Calculated properties

We ran PET-OMat-S (machine-learned potential) on AsHfPTa (space group P6₃mc) and found that its lowest Γ-point phonon frequency excluding acoustic modes (imaginary reported as negative) is 74.91 cm-1.
We ran AM05 on rock-salt zirconium nitride ([001]–[110] shear strain: +4.5%) and found that its lowest Γ-point phonon frequency excluding acoustic modes (imaginary reported as negative) is 490.6 cm-1.
When AlGa₅P₆ (space group P3m1) is calculated with DFT (PBEsol), the static dielectric constant κ is 12.3.
When ordered SnS₀.₄Se₀.₆ (space group R3̄m) is calculated with DFT (PBEsol), the lowest Γ-point phonon frequency excluding acoustic modes (imaginary reported as negative) is 29.85 cm-1.
When STi₂ (space group P6₃/mmc) is calculated with DFT (r2SCAN), the bulk modulus B0 is 133 GPa.
When Al₂GaN₃ (space group P4/nmm) ((110) biaxial strain, ε∥ = +2.4%, ε⊥ = 0) is calculated with hybrid DFT (HSE06), the calculated bandgap is 3.14 eV. Measurements on Al2GaN3 (alloy, P63mc) find a band gap of 4.87 eV (film, optical transmittance and reflectance).
When Li₂MgSiTe₄ (space group I4̄2m) (-2% uniaxial strain parallel to [100]) is calculated with r2SCAN+SOC, the V/N is 30.3 Å3/atom.
We ran hybrid DFT (HSE06) on ordered Mg₀.₅Zn₀.₅S₀.₇₅Te₀.₂₅ (space group R3m) (biaxially strained by +0.75% in the (0001) plane) and found that its lowest Γ-point phonon frequency excluding acoustic modes (imaginary reported as negative) is 35.99 cm-1.
When CsK3Ag2Sb2 (space group Pm) is calculated with hybrid DFT (HSE06), the calculated bandgap is 1.56 eV.
When tin disulfide (space group Fd3̄m) (-2.4% uniaxial strain parallel to [001]) is calculated with DFT (LDA), the calculated bandgap is 0.79 eV. Measurements on SnS2 (P-3m1) find a band gap of 2.1 eV (n-type).
We ran SevenNet-l3i5 (machine-learned potential) on Al₃As₃GaN (space group R3m) and found that its V/N is 20.3 Å3/atom.
When ordered SrRu₂SiAs₀.₅P₀.₅ (space group Amm2) (-2% uniaxial strain parallel to [010]) is calculated with DFT (r2SCAN), the unit-cell edge length a is 5.923 angstrom, the lattice parameter b is 5.793 angstrom, the unit cell dimension c is 10.63 angstrom, the mass per unit volume is 6.753 g/cm³, the ⟨dNN⟩ is 2.512 angstrom and the d_min(P–first shell) is 2.301 angstrom.
When BeSe₂Zn (space group P4̄m2) is calculated with DD-r2SCANH, the calculated min. direct gap is 3.942 eV.
When InGa3Al2N6 (space group Pmm2) is calculated with HSE12, the calculated bandgap is 3.06 eV.
We ran DFT (r2SCAN) on Mo₄NbW (space group Cmmm) and found that its calculated bandgap is 0.00 eV.
When scheelite-type yttrium arsenate is calculated with MACE-MPA-0 (machine-learned potential), the E_f is -2.52 eV per atom.
We ran r2SCAN-L on molybdenum trisulfide (space group Imma) ((001) biaxial strain, ε∥ = +2%, ε⊥ = 0) and found that its mean density of states in a window of roughly ±0.2 eV centred on EF is 0.693 states/eV per atom.
When NO₂SrV (space group Ima2) is calculated with evGW@r2SCAN, the calculated bandgap is 3.87 eV.
We ran DFT (r2SCAN) on orthorhombic ruthenium diboride ([001]–[100] shear strain: +0.75%) and found that its mean density of states in a window of roughly ±0.2 eV centred on EF is 0.191 states/eV per atom, its strain energy Es is 0.177 meV atom⁻¹ and its shear stress component is 0.842 GPa.
We ran DFT (r2SCAN) on F₅Fr₂NbO (space group I4mm) ([100] axis strained by -4.5%, remaining dimensions unchanged) and found that its lowest Γ-point phonon frequency excluding acoustic modes (imaginary reported as negative) is 45.82 cm-1, its average ε∞ is 2.298 and its long-wavelength index of refraction (isotropic average) is 1.516.
When Zr2VC3 (space group I4/mmm) is calculated with DFT (LDA), the V/N is 11.2 Å3/atom.
We ran DFT (PBEsol) on Sn2TiO4 (space group P-3m1) and found that its V/N is 16.6 Å3/atom.
When RhCu (space group P4/nmm) is calculated with TM, the V/N is 12.6 Å3/atom.
When GaNb (space group Cmcm) is calculated with hybrid DFT (HSE06), the transverse elastic wave velocity in the polycrystal is 3.009 km s⁻¹ and the θD^el is 394.4 K.